CuRhO2 [C2/m, No. 12] by PET-OMAD-S (machine-learned potential) -> VRH shear modulus G 36.06 GPa, polycrystalline Young's modulus (Hill) 101.3 GPa, Poisson's ratio (Voigt–Reuss–Hill average) 0.405, longitudinal wave velocity of the polycrystalline aggregate 5.624 km/s, shear sound speed (polycrystalline) 2.244 km/s, Debye temperature from elastic wave velocities 335.2 K
ZrNi2Si2 [I4/mmm], +1.5% uniaxial strain along [001] by MS1 -> average volume per atom 13.5 Å3/atom; vs experiment: unstrained ZrNi2Si2 (I4/mmm): volume 13.61 Å³/atom (diffraction)
CrAlH6 [R-3, No. 148] by PBEsol+U -> electron effective mass m* 0.68 m0
YAl3O6 [R3], +2.25% uniaxial strain along [0001] by hybrid DFT (HSE06) -> computed electronic band gap 6.96 eV
SrMgAg2Si2 [P-3m1] by DFT (PBEsol) -> bulk resistivity × MFP, basal plane 14.05 10⁻¹⁶ Ω m², ρλ along the c-axis 17.97 10⁻¹⁶ Ω m², Poisson's ratio (Voigt–Reuss–Hill average) 0.271, longitudinal wave velocity of the polycrystalline aggregate 4.733 km/s, shear sound speed (polycrystalline) 2.652 km/s, Debye temperature from elastic wave velocities 323.0 K
KSbTe2 [R-3m, No. 166] by DFT (PBEsol) -> wavenumber of the lowest-lying optical phonon at the Brillouin zone centre (negative if imaginary) 78.32 cm-1
Ti2NbAl5 [Pmmm, No. 47] by DFT (r2SCAN) -> Debye temperature from elastic wave velocities 599.3 K
MgNiSi [P4/nmm] by DFT (r2SCAN) (remark: without LO-TO splitting) -> highest-frequency Γ mode without LO–TO splitting 352 cm-1